First-principles data

[HSE06] Cr1 Ir10 Ta1 [No. 12]: cell volume per atom = 14.2 Å^3/atom
[PBEsol] chalcopyrite AIS, -1.5% biaxial strain parallel to (001): cell volume per atom = 23.6 Å^3/atom [experimental value: unstrained AgInS2 (I-42d): volume 24.16 Å³/atom (diffraction)]
[r2SCAN] Al1 In1 N4 Sc2 [No. 160], +0.75% biaxial strain parallel to (0001): cell volume per atom = 11.1 Å^3/atom
[optPBE-vdW] Ge3Si5 [R3m]: cell volume per atom = 21.7 Å^3/atom